DFT results

At the a hybrid's calculation of manganese's light (HSE06 ΔSCF on r²SCAN+U's structure, scaled to measurement) level, monoclinic Li$_2$TiO$_3$ (ion: Mn4+) shows an E(²E) of Mn⁴⁺ of 1.80 eV.
According to a hybrid's calculation of manganese's light (HSE06 ΔSCF on r²SCAN+U's structure, scaled to measurement), TaO(PO$_4$) [P4/nmm] (ion: Mn4+) has an E(²E) of Mn⁴⁺ of 1.60 eV.
At the a hybrid's calculation of manganese's light (HSE06 ΔSCF on r²SCAN+U's structure, scaled to measurement) level, pyrochlore La2Ti2O7 [Fd-3m] shows an E(²E) of Mn⁴⁺ of 1.90 eV.
At the a hybrid's calculation of manganese's light (HSE06 ΔSCF on r²SCAN+U's structure, scaled to measurement) level, CaAlTaO5 [C2/c] shows an E(²E) of Mn⁴⁺ of 1.82 eV.
According to a hybrid's calculation of manganese's light (HSE06 ΔSCF on r²SCAN+U's structure, scaled to measurement), MgAl$_2$O$_4$ spinel has an E(²E) of Mn⁴⁺ of 1.89 eV.
According to a hybrid's calculation of manganese's light (HSE06 ΔSCF on r²SCAN+U's structure, scaled to measurement), MgInAlO$_4$ [C2/m] has an E(²E) of Mn⁴⁺ of 1.97 eV.